r2SCAN+rVV10 run on rock-salt YTe (Fm-3m) finished: calculated energy gap = 0.00 eV; vs lab value: band gap 0 eV (a metal, no gap)
r2SCANh run on Ga2Se5 (P2_12_12) finished: calculated energy gap = 1.87 eV
r2SCAN+rVV10 run on InRbS2 (C2/c) finished: calculated energy gap = 2.69 eV
PBEsol run on LiMg6B2 (P-6m2) finished: calculated energy gap = 0.00 eV
r2SCAN run on Ti4MgO3 (R-3m) finished: calculated energy gap = 0.00 eV
HSE06 run on BF15C2Se (P1) finished: calculated energy gap = 6.72 eV
HSE06 run on Zn2GeSe4 (I-42m) finished: calculated energy gap = 2.53 eV
r2SCAN+rVV10 run on K4Cd4W3MoTe8Cl12 (R3) finished: calculated energy gap = 1.19 eV
HSE06 run on NbLa2BaN4F (I4/mcm) finished: calculated energy gap = 1.94 eV
r2SCANh run on In3AsP2 (Imm2) finished: calculated energy gap = 1.16 eV
r2SCAN+rVV10 run on chalcopyrite AgTlS2 finished: calculated energy gap = 0.00 eV; vs lab value: AgTlS2 (phase not stated): band gap 1.1 eV
DD-RSH-CAM run on NaBC5 (P-6m2) finished: calculated energy gap = 0.73 eV
HSE06 run on TiGeO4 (P2_1/c) finished: calculated energy gap = 3.22 eV
HSE06 run on Ag3Sn4SiP6 (I-42m) finished: calculated energy gap = 0.70 eV
HSE06 run on NbTiDyCaO4N2 (P2_1) (remark: 4f levels left out) finished: calculated energy gap = 2.91 eV
PBEsol run on LiCaYPd2 (Pnma) finished: calculated energy gap = 0.00 eV
r2SCAN run on ordered Cd0.5Zn0.5O (P3m1) finished: calculated energy gap = 0.43 eV
G0W0 with spin-orbit coupling run on Sn8Si4TeSe5S10 (P1) finished: calculated energy gap = 2.28 eV
r2SCAN+rVV10 run on Mn2CuP2N5 (Cmc2_1) finished: calculated energy gap = 1.67 eV
HSE06 run on stannite Cu2CdSnS4 (I-42m) finished: calculated energy gap = 1.09 eV; vs lab value: band gap 1.41 eV
GW (G₀W₀@r2SCAN) run on MgSnN2 (Pna21), start: r²SCAN finished: calculated energy gap = 2.61 eV; vs lab value: MgSnN2 (alloy, Fm-3m): band gap 2.3 eV
HSE06 run on In4LiP3TeS (R3m) finished: calculated energy gap = 1.13 eV
HSE06 run on rock-salt PbPo (remark: without spin-orbit coupling) finished: calculated energy gap = 0.65 eV
r2SCAN run on TiO2 (C2/m) finished: calculated energy gap = 3.05 eV; vs lab value: TiO2 (phase not stated): band gap 3.2 eV (pure)